Calculated properties

With PET-OMat-S (machine-learned potential), we obtain for beta-cristobalite silicon dioxide (I-42d, tetragonal) an average lattice thermal conductivity at 300 K of 12.98 W/m·K, a phonon thermal conductivity perpendicular to the c-axis at 300 K of 13.59 W/m·K, a lattice thermal conductivity in the c direction at 300 K of 11.77 W/m·K and an average κ_L at 300 K (isotopically pure) of 13.01 W/m·K. In experiments on SiO2 (amorphous, fused silica), the thermal conductivity is 1.4 W/(m K) (bulk). In experiments on SiO2 (hexagonal), the thermal conductivity is 6.8 W/(m K) (in the basal plane, 298 K). In experiments on SiO2 (quartz, P3121), the thermal conductivity is 12.6 W/(m K) (single crystal, along c, 298 K).

With DFT (PBEsol), we obtain for ordered Mg0.2Cd0.8S0.4Se0.6 (R3m, rhombohedral) (on the lattice of MgZn4S2Se3) (remark: without LO-TO splitting) a highest Γ-point phonon frequency of 440 cm^-1.

With optB88-vdW, we obtain for half-Heusler ZrPdSn (+2% biaxial strain in the (111) plane) a strain-induced change in total energy of 11.19 meV/atom and a direction-averaged in-plane stress σ_ip (positive for tension) of 4.042 GPa.

With optB86b-vdW, we obtain for antimony(III) sulfide (P-3m1, trigonal) a volume per atom of 24.8 Å³/atom. In experiments on Sb2S3 (Pnma), the volume is 24.22 Å³/atom (128 K, diffraction).

With DFT (PBEsol), we obtain for Sn3Si4Ge7 (R3m) a lowest zone-centre optic mode frequency (negative when imaginary) of 31.05 cm^-1, an average lattice thermal conductivity at 300 K of 18.34 W/m·K, a lattice thermal conductivity in the c direction at 300 K of 10.47 W/m·K and an average κ_L at 300 K (isotopically pure) of 20.62 W/m·K.

Calculations on As4SiS8 (F-43m, cubic) (at 2 GPa) with DFT (PBEsol) yield a theoretical bandgap energy of 0.95 eV.

Calculations on LaPdP (P63/mmc, hexagonal) with vdW-DF3-opt2 yield a ΔH_f of -1.33 eV per atom.

Calculations on MoPt3Cu2 (P4/mmm, tetragonal) with PET-MAD-S 1.6 (machine-learned potential) yield a G_VRH of 97.51 GPa, a polycrystalline Young's modulus (Hill) of 251.7 GPa, a single-crystal elastic constant C11 of 333.5 GPa, a single-crystal elastic constant C12 of 111.9 GPa, a single-crystal elastic constant C13 of 158.0 GPa and a single-crystal elastic constant C33 of 277.9 GPa.

Calculations on CaBO3 (P1, triclinic) with DFT (PBEsol) yield a compression modulus of 66 GPa.

With SevenNet-l3i5+D3(BJ) (machine-learned potential), we obtain for ordered Rb1.5K0.5S (P-4m2, tetragonal) a single-crystal elastic constant C44 of 4.86 GPa, a polycrystalline Poisson's ratio ν (Hill average) of 0.334, a polycrystalline longitudinal sound velocity of 3.119 km s⁻¹, a polycrystalline transverse sound velocity of 1.558 km s⁻¹ and an elastic-constant Debye temperature T_D of 156.0 K.

Calculations on Ta7In (Fm-3m) (on the lattice of Zr7In) with HSE06 hybrid DFT yield a theoretical bandgap energy of 0.00 eV.

Calculations on Cs2KLa3Se6 (C2/m, monoclinic) with r2SCAN meta-GGA yield a ΔH_f of -2.09 eV per atom.

With r2SCAN meta-GGA, we obtain for BeHgZn3S3Te2 (Cm) a lowest zone-centre optic mode frequency (negative when imaginary) of 23.82 cm^-1.

With MS0, we obtain for Pd8B3C (P422, tetragonal) a N(E) within ~0.4 eV of E_F of 0.370 states/eV per atom.

With r2SCAN meta-GGA, we obtain for HfTa2Mo (P4/mmm) a N(E) within ~0.2 eV of E_F of 1.174 states/eV per atom, a Fermi velocity averaged over the Fermi surface of 4.156 10⁵ m/s, a Drude plasma energy ħω_p averaged over directions of 6.185 eV, an ab-plane unscreened plasma frequency of 6.701 eV, a Drude plasma energy ħω_p along the c axis of 4.994 eV and a product of resistivity and electron mean free path, averaged over directions of 6.428 10⁻¹⁶ Ω m².

Calculations on Ni2PdSn (P4/mmm, tetragonal) with r2SCAN meta-GGA (remark: doubtful) yield an ab-plane electron-phonon resistivity at 300 K of 44.27 uOhm cm, a ρ_ph(300 K) along c of 38.74 uOhm cm, a λ_e-ph of 0.109 and an electron mean free path (EMFP) at 300 K of 11.85 nm.

With DFT-LDA, we obtain for NiAlGe (F-43m) (at 12 GPa) (remark: without LO-TO splitting) a highest Γ-point phonon frequency of 335 cm^-1.

Calculations on Ca2ZrO4 (Pbam, orthorhombic) with r2SCAN meta-GGA yield a lattice parameter a of 5.716 angstrom, a unit-cell parameter b of 9.854 angstrom, a c-axis length of 3.289 angstrom, a ρ_calc of 4.220 g/cm3 and an avg. NN distance r_NN of 2.174 angstrom.

With DFT (PBEsol), we obtain for hafnium(IV) selenide (Pbca, orthorhombic) (remark: doubtful) a static k value of 29.2. Measurements on HfSe2 (CdI2 type, P-3m1) find a static permittivity of 38.2 (in the basal plane, 298 K, infrared reflectance).

With r2SCAN meta-GGA, we obtain for SrYAgSe3 (Cmcm, orthorhombic) an average electron effective mass of 0.70 mₑ.

Calculations on zinc(II) oxide (+2.25% shear strain between [0001] and [1-100]) with PBEsol+D3 yield a strain-induced change in total energy of 0.529 meV/atom and a shearing stress of 0.532 GPa.

With DFT (PBEsol), we obtain for CoPtNi2N (P4/mmm, tetragonal) (remark: not the ground state) a polycrystalline transverse sound velocity of 2.661 km s⁻¹ and an elastic-constant Debye temperature T_D of 406.2 K.

Calculations on RbCl2 (I4/mmm, tetragonal) with HSE06 hybrid DFT yield a lattice parameter a of 4.628 angstrom, a c-axis length of 21.68 angstrom, a ρ_calc of 2.237 g/cm3 and an avg. NN distance r_NN of 2.744 angstrom.

With PET-OMAD-S+D3(BJ) (machine-learned potential), we obtain for ordered Sr0.5Ca0.5Bi2O4 (Cm, monoclinic) (+2.4% biaxial strain in the (100) plane) a volume per atom of 16.5 Å³/atom.

With DFT (PBEsol), we obtain for La6MoO12 (R-3) (at 4 GPa) (remark: without LO-TO splitting) a highest Γ-point phonon frequency of 729 cm^-1.

With AM05+SOC, we obtain for IrCd2 (Fm-3m, cubic) (on the lattice of IrIn2) a N(E) within ~0.2 eV of E_F of 0.613 states/eV per atom and a Fermi velocity averaged over the Fermi surface of 3.913 10⁵ m/s.

Calculations on SrMoF6 (P312, trigonal) with mBJ yield a largest atomic spin magnetic moment of 1.727 μ_B.

With DFT (PBEsol), we obtain for Sc2TaNbO8 (P-1) a compression modulus of 204 GPa.

With r2SCAN meta-GGA, we obtain for MoCo (P4/mmm, tetragonal) (-1% biaxial strain in the (001) plane) a lowest zone-centre optic mode frequency (negative when imaginary) of 180.8 cm^-1.

With DFT-LDA, we obtain for ZnTl2Se4 (I-42m) a G_VRH of 16.99 GPa, a polycrystalline Young's modulus (Hill) of 43.96 GPa, a single-crystal elastic constant C11 of 47.78 GPa, a single-crystal elastic constant C12 of 27.72 GPa, a single-crystal elastic constant C13 of 29.62 GPa and a single-crystal elastic constant C33 of 50.47 GPa.

With PET-MAD-S 1.6 (machine-learned potential), we obtain for Sr5OSe4 (I4/mmm, tetragonal) (at 1 GPa) a volume per atom of 27.8 Å³/atom.

With DFT (PBEsol), we obtain for BaYSe2F (P4/mmm, tetragonal) (-1% biaxial strain in the (001) plane) a volume per atom of 25.9 Å³/atom.